Simulation summary

According to LDA, monoclinic Sn3PtSe8 (space group C2/m) has a harmonic mean of the directional hole effective masses of 0.282 m₀. According to PBEsol, trigonal WTeMoO9 (space group P3m1) (remark: doubtful) has a harmonic mean of the directional hole effective masses of 1.520 m₀. According to revPBE+D3(BJ), monoclinic InGaAlAs3 (space group Pm) has a harmonic mean of the directional hole effective masses of 0.097 m₀. At the PBE level, monoclinic ScAlO3 (scandium orthoaluminate) (space group Cm) (remark: doubtful) shows a harmonic mean of the directional hole effective masses of 2.654 m₀. At the PBE+rVV10L level, SnBiSbTe4 (space group R3m) (remark: doubtful: the gap is so narrow that the bands may be inverted) shows a harmonic mean of the directional hole effective masses of 0.073 m₀. At the PBEsol level, rhombohedral ScGa3O6 (space group R3) shows a harmonic mean of the directional hole effective masses of 1.880 m₀. According to r2SCAN, monoclinic ordered Sn0.25Si0.75O2 (space group C2/m) has a harmonic mean of the directional hole effective masses of 1.331 m₀. At the PBEsol level, rhombohedral Ni2TiSnO6 (space group R3) (remark: doubtful) shows a harmonic mean of the directional hole effective masses of 2.817 m₀. At the r2SCAN level, trigonal HfSSe (space group P3m1) shows a harmonic mean of the directional hole effective masses of 0.332 m₀. According to PBE+D3(BJ), a sheet of MgAl2S4 (space group R-3m) (1 layer) has a harmonic mean of the directional hole effective masses of 0.663 m₀. At the PBE+D3(BJ) level, an isolated sheet of monoclinic GeP (germanium monophosphide) (space group C2/m) (2 layers) shows a harmonic mean of the directional hole effective masses of 0.381 m₀. According to PBEsol, half-Heusler titanium cobalt antimonide (space group F-43m) (remark: doubtful) has a harmonic mean of the directional hole effective masses of 0.759 m₀. Measurements on it find a hole mass of 1.9 m_e (half-Heusler C1b, single crystal, heavy holes, ARPES).